TaW3Se8 (Pmm2), +1.6% (010) biaxial strain; r2SCAN+D3(BJ); volume 21.4 Å³ per atom
MgPbSSe (P-6m2), +1.6% biaxial strain in the (0001) plane; DFT (PBEsol); cell length a 3.982 Å; c 13.70 Å; density 6.050 g/cm³; mean nearest-neighbour distance 2.817 Å; minimum first-shell coordination distance d_min of Se 2.741 Å; longest Se–X distance (X = first-shell neighbor) 3.058 Å
Pt2Co3Si4 (P3m1); mBEEF; average DOS within approximately ±0.2 eV of the Fermi level 0.554 states/eV per atom
anatase TiO2 (I4_1/amd), -2% (001) biaxial strain; GFN1-xTB (tight binding); volume 10.1 Å³ per atom [lab value: unstrained TiO2 (I41/amd): volume = 12.01 Å³/atom (diffraction)]
LiMgIr4Sn4 (Pmm2), -1.5% (001) biaxial strain; DFT (PBEsol) (remark: doubtful); ΔE vs. the undeformed cell 4.247 meV atom⁻¹
MoO3 (Cmcm); r2SCAN+rVV10; cell length a 3.749 Å; b-axis lattice constant 13.96 Å; c 3.733 Å; density 4.893 g/cm³; mean nearest-neighbour distance 1.793 Å; minimum first-shell coordination distance d_min of O 1.669 Å [lab value: MoO3 (orthorhombic, Pnma): density = 4.71 g/cm³]
Pb4HgS5 (R-3m); PET-MAD-S 1.6 (machine-learned potential) (remark: without LO-TO splitting); maximum zone-center phonon frequency (no LO-TO splitting) 246 cm⁻¹
chalcopyrite CuGaS2 (I-42d), +1.5% uniaxial strain along [100]; DFT-LDA; direction-averaged hole mass mh (harmonic mean) 0.393 m0 [lab value: unstrained CuGaS2 (I-42d): hole mass = 0.69 m_e (single crystal, Hall-effect analysis)]
C18H15ClF3NO (P1); HSE06+D3(BJ); CBM effective mass 1.81 m0
Ta5Cr4 (I4/mmm), -2% (110) biaxial strain; DFT (r2SCAN); εzz (z normal to the (110) plane) 2.280 %
SrCaTe4 (P4/nbm); hybrid DFT (HSE06); calculated energy gap 0.78 eV
ScTi2Mn3 (P4/mmm); DFT (PBEsol); average DOS within approximately ±0.2 eV of the Fermi level 1.070 states/eV per atom; electron spin polarization in an energy window around EF -69.83 %; maximum spin magnetic moment on a single atom 1.360 μ_B
C8H6N2O2Te4 (P-1); r2SCAN+D3(BJ); density 3.494 g/cm³; mean nearest-neighbour distance 1.365 Å; cell length a 4.242 Å; b-axis lattice constant 6.834 Å; c 11.49 Å; average Te-site bond length (first coordination sphere) 2.059 Å
Ca2SrAl2As4 (C2/m); PET-MAD-S 1.6 (machine-learned potential); volume 24.9 Å³ per atom
Fe3Ni (Immm); DFT (PBEsol); density 8.492 g/cm³; mean nearest-neighbour distance 2.415 Å; cell length a 2.884 Å; b-axis lattice constant 3.921 Å; c 7.825 Å; mean distance between the nickel site and the 14 closest atoms 2.594 Å
Ta2IrNi8 (C2/m); DFT (PBEsol); volume 11.9 Å³ per atom